Simulation summary

* ordered Rb0.5K0.5RhO2 (P-6m2, #187): r²SCAN shifted to the HSE06 gap refractive index at 589 nm (E ⊥ c) 2.55, index of refraction for c-polarized light (589 nm) 2.13
* KNaSn2F6 (R3): r²SCAN shifted to the HSE06 gap refractive index at 589 nm (E ⊥ c) 1.65, index of refraction for c-polarized light (589 nm) 1.62
* SrAl2(SeO3)4 (P-1): r²SCAN shifted to the HSE06 gap n (λ = 589 nm, E at 21° to b) 1.77, principal refractive index at 589 nm (axis inclined 17° to c) 1.88, refractive index along the a axis at 589 nm 1.92
* Zr9VO20 (P1): r²SCAN+U shifted to the HSE06 gap index of refraction at 34° to the a-axis for a wavelength of 589 nm 2.08, principal refractive index at 589 nm (axis inclined 24° to c) 2.15, index of refraction at 57° to the a-axis for a wavelength of 589 nm 2.20
* LaInTe2 (R3m, #160): r²SCAN+rVV10 shifted to the HSE06 gap refractive index at 589 nm (E ⊥ c) 3.80, index of refraction for c-polarized light (589 nm) 4.42
* Gd10S19 (P4_2/n, #86): r²SCAN shifted to the HSE06 gap refractive index at 589 nm (E ⊥ c) 3.40, index of refraction for c-polarized light (589 nm) 2.92
* KBa2PaO5 (Immm, #71): r²SCAN shifted to the HSE06 gap refractive index along the a axis at 589 nm 1.86, real part of the refractive index for E ∥ b at 589 nm 1.86, index of refraction for c-polarized light (589 nm) 1.93
* C6H6AgNO2 (P2_1/c, #14): r²SCAN+rVV10 shifted to the HSE06 gap index of refraction at 29° to the a-axis for a wavelength of 589 nm 1.61, principal refractive index at 589 nm (axis inclined 23° to c) 1.95, real part of the refractive index for E ∥ b at 589 nm 2.01
* Ce2NBr3 (I4_1/a, #88): r²SCAN+U shifted to the HSE06 gap refractive index at 589 nm (E ⊥ c) 2.03, index of refraction for c-polarized light (589 nm) 2.07
* TlCu2O4 (C2/c): r²SCAN shifted to the HSE06 gap refractive index at 589 nm normal to the bc plane 2.47, real part of the refractive index for E ∥ b at 589 nm 3.39, index of refraction for c-polarized light (589 nm) 3.15
* α-Hf2O(PO4)2 (C2/m): r²SCAN shifted to the HSE06 gap index of refraction at 58° to the a-axis for a wavelength of 589 nm 1.75, real part of the refractive index for E ∥ b at 589 nm 1.76, principal refractive index at 589 nm (axis inclined 16° to c) 1.76
* Rb2Sn2Ge2O7 (P-3m1, #164): r²SCAN shifted to the HSE06 gap refractive index at 589 nm (E ⊥ c) 2.00, index of refraction for c-polarized light (589 nm) 1.87
* samarium oxyiodide (P4/nmm, #129): r²SCAN+rVV10 shifted to the HSE06 gap refractive index at 589 nm (E ⊥ c) 2.23, index of refraction for c-polarized light (589 nm) 2.11
* Na2InVF6 (P1): r²SCAN+U shifted to the HSE06 gap index of refraction at 24° to the a-axis for a wavelength of 589 nm 1.61, n (λ = 589 nm, E at 7° to b) 1.62, refractive index at 589 nm nearly normal to the ab plane 1.62
* Na2TlLaBr6 (R3, #146): r²SCAN shifted to the HSE06 gap+SOC refractive index at 589 nm (E ⊥ c) 1.85, index of refraction for c-polarized light (589 nm) 1.83
* TlEu(SO4)2 (P2/c, #13): r²SCAN shifted to the HSE06 gap principal refractive index at 589 nm (axis inclined 22° to c) 1.71, real part of the refractive index for E ∥ b at 589 nm 1.82, index of refraction at 17° to the a-axis for a wavelength of 589 nm 1.87
* Si5H8Cl4 (I-4, #82): r²SCAN+rVV10 shifted to the HSE06 gap refractive index at 589 nm (E ⊥ c) 1.92, index of refraction for c-polarized light (589 nm) 1.86
* Rb2AgHCl6 (P2_1/c, #14): r²SCAN+rVV10 shifted to the HSE06 gap refractive index at 589 nm nearly normal to the ab plane 2.98, real part of the refractive index for E ∥ b at 589 nm 3.09, index of refraction at 9° to the a-axis for a wavelength of 589 nm 4.26
* PrZn3P3 (P6_3/mmc, #194): r²SCAN shifted to the HSE06 gap refractive index at 589 nm (E ⊥ c) 4.26, index of refraction for c-polarized light (589 nm) 4.68
* PtRhF6 (P-1, #2): r²SCAN shifted to the HSE06 gap n (λ = 589 nm, E at 30° to b) 2.28, index of refraction at 40° to the a-axis for a wavelength of 589 nm 2.30, principal refractive index at 589 nm (axis inclined 60° to c) 2.48
* C24H16Cu2FeI4N8 (P-1, #2): r²SCAN+rVV10 shifted to the HSE06 gap index of refraction at 23° to the a-axis for a wavelength of 589 nm 1.86, n (λ = 589 nm, E at 15° to b) 2.03, principal refractive index at 589 nm (axis inclined 26° to c) 2.24
* BaCu3InS4 (Ama2, #40): r²SCAN shifted to the HSE06 gap refractive index along the a axis at 589 nm 2.93, real part of the refractive index for E ∥ b at 589 nm 2.78, index of refraction for c-polarized light (589 nm) 2.80
* RbKTe (Pnma, #62): r²SCAN+rVV10 shifted to the HSE06 gap refractive index along the a axis at 589 nm 2.11, real part of the refractive index for E ∥ b at 589 nm 2.10, index of refraction for c-polarized light (589 nm) 2.12
* Rb2Se3 (Cmc21): r²SCAN+rVV10 shifted to the HSE06 gap refractive index along the a axis at 589 nm 3.31, real part of the refractive index for E ∥ b at 589 nm 2.11, index of refraction for c-polarized light (589 nm) 2.40
* PbO (P212121): r²SCAN shifted to the HSE06 gap refractive index along the a axis at 589 nm 2.68, real part of the refractive index for E ∥ b at 589 nm 2.64, index of refraction for c-polarized light (589 nm) 2.64; vs observed: PbO (P4/nmm): refractive index = 2.665 (at 671 nm, in the basal plane), refractive index = 2.535 (at 671 nm, along c)
* TlBiSeCl2 (Cmcm): r²SCAN+rVV10 shifted to the HSE06 gap refractive index along the a axis at 589 nm 2.89, real part of the refractive index for E ∥ b at 589 nm 2.63, index of refraction for c-polarized light (589 nm) 3.05
* Rb3AgPu2O9 (P-3m1, #164): r²SCAN shifted to the HSE06 gap refractive index at 589 nm (E ⊥ c) 2.76, index of refraction for c-polarized light (589 nm) 2.87
* RbSb(SO4)F2 (Pna21): r²SCAN shifted to the HSE06 gap refractive index along the a axis at 589 nm 1.67, real part of the refractive index for E ∥ b at 589 nm 1.71, index of refraction for c-polarized light (589 nm) 1.65
* RbSb2 (C2/m): r²SCAN+rVV10 shifted to the HSE06 gap index of refraction at 20° to the a-axis for a wavelength of 589 nm 3.00, principal refractive index at 589 nm (axis inclined 36° to c) 4.01, real part of the refractive index for E ∥ b at 589 nm 4.45
* rubidium indium diselenide (C2/c, #15): r²SCAN+rVV10 shifted to the HSE06 gap index of refraction at 589 nm for light polarized perpendicular to the ab-plane 2.31, refractive index along the a axis at 589 nm 2.37, real part of the refractive index for E ∥ b at 589 nm 2.37
* Mn3F8·12H2O (P-1, #2): r²SCAN+U+rVV10 shifted to the HSE06 gap index of refraction at 32° to the a-axis for a wavelength of 589 nm 1.43, n (λ = 589 nm, E at 24° to b) 1.51, principal refractive index at 589 nm (axis inclined 31° to c) 1.55
* TlTaSi3O9 (P-6c2): r²SCAN shifted to the HSE06 gap refractive index at 589 nm (E ⊥ c) 1.79, index of refraction for c-polarized light (589 nm) 1.80